First-principles data

According to DFT-r2SCAN, ErCuAs2 (P4/nmm) has a volume per atom of 18.2 Å³/atom. When it is measured, the volume is 18.30 Å³/atom (293 K, diffraction).
According to DFT-r2SCAN, Mn3S4 (manganese sulfide) (P-1, no. 2) has a volume per atom of 18.3 Å³/atom.
According to r2SCAN+rVV10, RbBiZrS4 (rubidium bismuth zirconium sulfide) (Pmc21, no. 26) has a volume per atom of 25.5 Å³/atom.
At the HSE06+D3 level, BeSnF4 (beryllium tin fluoride) (P21/m, no. 11) shows a volume per atom of 14.3 Å³/atom.
At the DFT-r2SCAN level, Ba2Mn4GeP3 (P4/mmm, no. 123) shows a volume per atom of 21.6 Å³/atom.
According to r2SCAN+rVV10, CsClF2 (I4/mcm, no. 140) has a volume per atom of 22.3 Å³/atom.
According to DFT-HSE06, Na2C2O5 (Imm2, no. 44) has a volume per atom of 12.7 Å³/atom.
At the DFT-r2SCAN level, Ac6Mn4P4O7 (P-4m2, no. 115) shows a volume per atom of 19.9 Å³/atom.
According to DFT-r2SCAN, CaEu2BN3 (P4/mmm, no. 123) has a volume per atom of 15.5 Å³/atom.
According to r2SCAN+U, La3FeO5 (lanthanum iron oxide) (Pmmm, no. 47) has a volume per atom of 17.5 Å³/atom.
According to DFT-r2SCAN, ThTc2Ru2B4 (P2/c) (no spin) has a volume per atom of 12.8 Å³/atom.
According to DFT-r2SCAN, Ba3FeIrO7 (barium iron iridium oxide) (I4mm, no. 107) has a volume per atom of 14.3 Å³/atom.
At the DFT-r2SCAN level, Lu2Fe3Ga intermetallic (P63/mmc, no. 194) shows a volume per atom of 16.3 Å³/atom.
At the r2SCAN+U level, Cs3NiSiO5 (P21, no. 4) shows a volume per atom of 22.9 Å³/atom.
According to DFT-HSE06, NaSmO2 (sodium samarium oxide) (Fd-3m, no. 227) has a volume per atom of 14.9 Å³/atom.
According to r2SCAN+U+rVV10, MnHfCl6 (R-3) has a volume per atom of 23.7 Å³/atom.
According to r2SCAN+rVV10, VN2F2 (P4/mmm, no. 123) has a volume per atom of 16.0 Å³/atom.
At the DFT-PBE level, DySF (Pnma, no. 62) shows a volume per atom of 17.0 Å³/atom.
According to DFT-PBE, α-CsCrI3 (P63/mmc, no. 194) has a volume per atom of 41.0 Å³/atom.
At the r2SCAN+rVV10 level, vacancy-ordered double perovskite Cs2HfI6 shows a volume per atom of 43.1 Å³/atom. In the lab, it shows a volume of 43.46 Å³/atom (diffraction).
At the DFT-PBEsol level, YFeSi (yttrium iron silicide) (P4/nmm, no. 129) shows a volume per atom of 17.1 Å³/atom.
At the DFT-PBE level, Li4Mo3O8 (R3m) shows a volume per atom of 9.8 Å³/atom.
At the r2SCAN+D4 level, Cd(OH)2 (Cmc21) shows a volume per atom of 9.6 Å³/atom. In the lab, Cd(OH)2 (Cm) shows a volume of 9.85 Å³/atom (diffraction).
At the r2SCAN+rVV10 level, CaCuGaP2 (P3m1) shows a volume per atom of 18.6 Å³/atom.